{"compound": "SnSSe", "space_group": "Imma", "system": "(110) surface, 8.0 Å film", "method": "PBE+D3(BJ)", "E_vac − E_VBM [eV]": 5.75}
{"compound": "As3B2Ga(100) surface", "space_group": "Imm2, no. 44", "system": "3.6 Å slab", "method": "DFT-PBE", "E_vac − E_VBM [eV]": 5.26}
{"compound": "BrSb2ScSe4", "system": "2D form", "method": "DFT-HSE06", "E_vac − E_VBM [eV]": 5.63}
{"compound": "Bi2Sb4Te9", "system": "sheet", "method": "DFT (LDA)", "E_vac − E_VBM [eV]": 5.34}
{"compound": "wurtzite SiGe", "space_group": "P63mc", "system": "(10-10) surface, 10.1 Å film, hydrogen-capped", "method": "HSE06@PBE", "E_vac − E_VBM [eV]": 4.73}
{"compound": "IrSbTe(100) surface", "space_group": "Pca21, no. 29", "system": "12.8 Å slab", "method": "DFT-r2SCAN", "E_vac − E_VBM [eV]": 4.93}
{"compound": "ordered Zr0.5Ti0.5O2(100) surface", "space_group": "I-4m2, no. 119", "system": "7.8 Å slab", "method": "DFT-PBEsol", "E_vac − E_VBM [eV]": 6.86}
{"compound": "As2GaIn2Sb(010) surface", "space_group": "Imm2, no. 44", "system": "6.4 Å slab", "method": "r2SCAN+D3(BJ)", "E_vac − E_VBM [eV]": 4.69}
{"compound": "chalcopyrite lithium indium selenide(110) surface", "system": "8.4 Å slab", "method": "DFT-PBEsol", "E_vac − E_VBM [eV]": 6.01}
{"compound": "rock-salt zinc(II) oxide(110) surface", "space_group": "Fm-3m, no. 225", "system": "6.1 Å slab", "method": "DFT-PBE", "E_vac − E_VBM [eV]": 5.25, "measured": "ZnO (P63mc): ionisation energy = 7.3 eV (n-type, photoelectric emission)"}
{"compound": "lithium metagermanate(100) surface", "space_group": "Cmc21, no. 36", "system": "14.4 Å slab", "method": "RPBE", "E_vac − E_VBM [eV]": 6.06}
{"compound": "B2NP(11-20) surface", "space_group": "P3m1, no. 156", "system": "5.8 Å slab", "method": "HSE06@PBE", "E_vac − E_VBM [eV]": 5.71}
{"compound": "HfO4Sn(010) surface", "space_group": "Cmmm, no. 65", "system": "6.8 Å slab", "method": "DFT-PBE", "E_vac − E_VBM [eV]": 7.78}
{"compound": "ordered KCl0.6Br0.4(100) surface", "space_group": "Immm, no. 71", "system": "6.7 Å slab", "method": "DFT-PBEsol", "E_vac − E_VBM [eV]": 5.57}
{"compound": "Ga4AlP5", "space_group": "Imm2", "system": "(100) surface, 3.9 Å film", "method": "HSE06@PBE", "E_vac − E_VBM [eV]": 6.18}
{"compound": "alpha-cristobalite-like carbon dioxide(001) surface", "system": "4.2 Å slab", "method": "DFT-r2SCAN", "E_vac − E_VBM [eV]": 9.66}
{"compound": "AgLiS(100) surface", "space_group": "Cmcm, no. 63", "system": "9.0 Å slab", "method": "PBE+D3(BJ)", "E_vac − E_VBM [eV]": 5.14}
{"compound": "GeSb2Se2Te2", "system": "2D form", "method": "DFT-PBEsol", "remark": "doubtful", "E_vac − E_VBM [eV]": 5.80}
{"compound": "ZrSiO4", "space_group": "I41/amd", "system": "(110) surface, 4.7 Å film", "method": "DFT-r2SCAN", "E_vac − E_VBM [eV]": 8.09}
{"compound": "ordered In0.5Ga0.5Sb(11-20) surface", "space_group": "P3m1, no. 156", "system": "4.5 Å slab", "method": "DFT-PBE", "E_vac − E_VBM [eV]": 5.04}
{"compound": "rutile (titania)", "system": "(110) surface, 9.9 Å slab", "method": "RPBE", "E_vac − E_VBM [eV]": 7.03, "measured": "ionisation energy = 8.2 eV ((110) face)"}
{"compound": "AlBN2(11-20) surface", "space_group": "P3m1, no. 156", "system": "8.6 Å slab", "method": "HSEsol", "E_vac − E_VBM [eV]": 6.00}
{"compound": "Ge3S5Se3Sn", "system": "2D form", "method": "revPBE", "remark": "doubtful", "E_vac − E_VBM [eV]": 5.65}
{"compound": "boron arsenide", "space_group": "P63/mmc, no. 194", "system": "2D form, 4L", "method": "DFT-HSE06", "E_vac − E_VBM [eV]": 5.26}
{"compound": "thortveitite-type magnesium pyroarsenate(110) surface", "system": "15.5 Å slab", "method": "PBE+D3", "E_vac − E_VBM [eV]": 7.25}
{"compound": "cotunnite hafnia(001) surface", "system": "13.0 Å slab", "method": "DFT-r2SCAN", "E_vac − E_VBM [eV]": 8.05}
{"compound": "stishovite (silicon dioxide)", "space_group": "P42/mnm, no. 136", "system": "(110) surface, 12.0 Å slab", "method": "DFT-PBE", "E_vac − E_VBM [eV]": 7.97, "measured": "SiO2 (amorphous): ionisation energy = 9.4 eV"}
{"compound": "GaInSSe", "space_group": "R3m, no. 160", "system": "2D form, 4L", "method": "PBE+D3(BJ)", "remark": "doubtful", "E_vac − E_VBM [eV]": 6.14}
{"compound": "indium monosulfide", "space_group": "P63/mmc, no. 194", "system": "2D form, 3L", "method": "PBE0@PBE", "E_vac − E_VBM [eV]": 6.75}
{"compound": "CsTlP2S6", "space_group": "Imm2", "system": "(100) surface, 7.1 Å film", "method": "DFT-PBE", "E_vac − E_VBM [eV]": 5.45}
{"compound": "Sr2PbO4-type cadmium orthostannate(010) surface", "system": "5.0 Å slab", "method": "DFT-PBE", "E_vac − E_VBM [eV]": 5.61}
{"compound": "HfSSe", "space_group": "P3m1, no. 156", "system": "2D form, 5L", "method": "DFT-r2SCAN", "remark": "doubtful", "E_vac − E_VBM [eV]": 5.85}